Computed values

## Mg2RhAl3 [R-3m], at 10 GPa
PET-MAD-S 1.6 (machine-learned potential) results
volume: 15.1 Å³/atom

## Ca2V3O8 [C2/m], -0.75% biaxial strain in the (001) plane
PBEsol+DMFT results
largest lasting moment of a d shell in the paramagnet: 0.991 μB
largest instantaneous moment of a d shell: 1.562 μB

## Co₆RhAg₃ [#156]
HSEsol results
computed band gap: 0.00 eV

## LuAgO2 [P63/mmc], +1.12% shear strain between [0001] and [1-100]
mTASK results
computed band gap: 3.28 eV

## Sn₂CuNiPd₄ [#47]
MS-PBEl results
remark: doubtful: it includes the strain energy of another functional's geometry
energy of formation: -0.40 eV/atom

## Al₄Pt₆CaSr [#191], on the lattice of SrCaPt6Ga4
DFT (PBEsol) results
computed band gap: 0.00 eV

## C10H8N2S2 [P21/c], at 1 GPa
r2SCAN+D3(BJ)-ATM results
computed smallest direct gap: 3.112 eV

## lead sulphide [#63], at 2 GPa
rev-vdW-DF2 results
volume: 24.8 Å³/atom
experimental value: PbS (Fm-3m) at ambient pressure: volume 26.15 Å³/atom (diffraction)

## ScZrC₄ [#191]
DFT (PBEsol) results
computed band gap: 0.00 eV

## plutonium monosilicide [#225]
DFT (r2SCAN) results
remark: not the ground state
net moment: 2.45 μB/atom
experimental value: PuSi (Pnma): saturation moment per atom 0.165 μB (saturation magnetisation)

## ZnW₈ [#139]
DFT (PBEsol) results
density of states within about 0.2 eV of the Fermi level: 0.752 states/eV per atom

## Nb₆Ti₇Li₂O₃₀ [#143], -4.5% uniaxial strain along [1-100]
SCAN+rVV10 results
mean electron mass: 3.12 m_e

## Al₂Bi₂Li₄Se₃S₅ [#1], on the lattice of Li4Tl2Al2Se3S5
DFT (PBEsol) results
mean distance to the nearest neighbour: 2.357 Å
mean distance from the Bi site to its 4 nearest neighbours: 2.717 Å

## NbZrP₂ [#187], at 5 GPa
TPSS results
density of states within about 0.2 eV of the Fermi level: 0.623 states/eV per atom
mean Fermi velocity: 3.641 10⁵ m/s

## Cs3KAg2As2 [Pm]
DFT (r2SCAN) results
mean electron mass: 0.42 m_e

## Al₅ScLu₄ [#123]
DFT (PBEsol) results
energy of formation: -0.40 eV/atom

## SrHg₄As₂ [#166]
LAK results
energy of formation: 0.02 eV/atom

## Ru₃Ba₂O₈ [#12]
MACE-MPA-0 (machine-learned potential) results
remark: without LO-TO splitting
top optical phonon: 515 cm-1

## Sr2AuZn [P21/m]
PET-OMat-S (machine-learned potential) results
remark: without LO-TO splitting
top optical phonon: 125 cm-1

## Cs₂GeCl₅Br [#107], +1.5% uniaxial strain along [001]
DFT (r2SCAN) results
remark: doubtful
hole mass (harmonic mean over directions): 1.573 m_e

## Fe₂UGe₂ [#139]
MACE-MPA-0 (machine-learned potential) results
remark: doubtful: the cell is unstable against strain in DFT
shear modulus (Hill average): 45.58 GPa
Young's modulus (Hill average): 125.0 GPa
Poisson's ratio (Hill average): 0.371
longitudinal speed of sound in a polycrystal: 4.630 km/s
transverse speed of sound in a polycrystal: 2.097 km/s
elastic Debye temperature: 280.2 K

## W2MoO6 [P-31m]
hybrid DFT (HSE06) results
energy of formation: -1.69 eV/atom

## KLa2NbO6 [R3]
TASK results
remark: doubtful
hole mass (harmonic mean over directions): 3.869 m_e

## CuCoTi [#107]
r2SCAN-L results
density of states within about 0.2 eV of the Fermi level: 0.688 states/eV per atom
mean Fermi velocity: 2.380 10⁵ m/s
spin polarisation near the Fermi level: -38.50 %
largest spin moment on one atom: 0.790 μB

## CsHTe [#11]
DFT (PBEsol) results
hole mass (harmonic mean over directions): 0.660 m_e

## Te₇O₆F₃₀ [#148]
r2SCAN+rVV10 results
energy of formation: -2.00 eV/atom

## Ca₆NAsBi₂ [#225]
MACE-MPA-0 (machine-learned potential) results
lowest optical phonon at the zone centre (negative if imaginary): -45.66 cm⁻¹

## Fe₂CaSi₂ [#139]
DFT-LDA results
net moment: 0.00 μB/atom

## YSi2 [C2/m]
PET-MAD-S 1.6 (machine-learned potential) results
shear modulus (Hill average): 42.41 GPa
Young's modulus (Hill average): 108.8 GPa
energy relative to the I41/amd structure: -8.02 meV/atom
Poisson's ratio (Hill average): 0.283
longitudinal speed of sound in a polycrystal: 5.885 km/s
transverse speed of sound in a polycrystal: 3.239 km/s

## Sb4SSeTe4, sheet, -1% uniaxial strain along a shortest lattice vector
DFT (r2SCAN) results
remark: doubtful
ionization energy: 5.02 eV

## AuNi₅ [#123]
vdW-DF-cx results
volume: 11.8 Å³/atom

## Pt₇Hf [#225]
hybrid DFT (HSE06) results
density of states within about 0.2 eV of the Fermi level: 0.808 states/eV per atom